| Formula | Space group | System | Theory | Mean atomic volume [Å^3/atom] | measured |
|---|---|---|---|---|---|
| tetragonal ordered ZnS0.5Se0.5 | #115 | - | PBE+D3(BJ) | 21 | - |
| rhombohedral ordered Sn0.4Ge0.2Si0.4 | #160 | -1% equibiaxial strain in (0001) | PET-MAD-S 1.6 (machine-learned potential) | 26 | - |
| trigonal CaZn2P2 | #164 | -1.5% equibiaxial strain in (11-20) | PBE+D3 | 18 | unstrained CaZn2P2 (P-3m1): volume = 19.31 Å³/atom (diffraction) |
| cubic CoFe | #221 | - | r²SCAN | 11 | volume = 11.66 Å³/atom (diffraction) |
| TiTaSi2 | P4/mmm | - | PET-OMat-S (machine-learned potential) | 17 | - |
| hexagonal Ca3TiCAs2 | #187 | - | GGA-PBE | 23 | - |
| monoclinic ordered PdSi0.25Ge0.75 | #6 | - | optB88-vdW | 17 | - |
| tetragonal ReMoO6 | #127 | - | r²SCAN | 13 | - |
| trigonal Ag2PbSnO4 | #164 | at p = 4 GPa | r²SCAN | 16 | - |
| rhombohedral CuPbSTe | #160 | - | DFT-LDA | 24 | - |
| monoclinic HfPtSe4 | #10 | - | r²SCAN+D3(BJ) | 23 | - |
| cubic NiCu | #221 | - | DFT-LDA | 10 | - |
| monoclinic HfNbSi2O8 | #3 | -2.4% uniaxial strain parallel to [100] | GGA-PBE | 11 | - |
| cubic Pr4CoGa12 | #229 | - | GGA-PBE | 20 | - |
| monoclinic NaBiO2 | #15 | - | PET-OMAD-S (machine-learned potential) | 15 | volume = 15.60 Å³/atom (diffraction) |
| monoclinic Zr2TiMoS8 | #10 | -1% uniaxial strain parallel to [100] | rev-vdW-DF2 | 20 | - |
| monoclinic CdCo2O3 | #12 | -1% equibiaxial strain in (001) | GGA-PBE | 11 | - |
| rhombohedral CaB2PtO6 | #148 | +1% equibiaxial strain in (10-10) | SCAN | 11 | - |
| monoclinic ordered Ga0.5Al1.5O3 | #6 | +0.8% equibiaxial strain in (001) | GGA-PBEsol | 10 | - |
| Heusler MnCo2Si | - | at p = 5 GPa | GGA-PBEsol | 11 | MnCo2Si (Fm-3m) at ambient pressure: volume = 11.09 Å³/atom (diffraction) |
| monoclinic PdPtCo2O4 | #12 | +2% uniaxial strain parallel to [001] | PET-OMat-S (machine-learned potential) | 11 | - |
| tetragonal MnCo4Ni3 | #115 | - | MEAM (force field) | 11 | - |
| Ba2ZrPbO6 | P4/mmm | - | PET-OMat-S (machine-learned potential) | 16 | - |
| trigonal ordered GaP0.5As0.5 | #156 | - | revTPSS | 22 | - |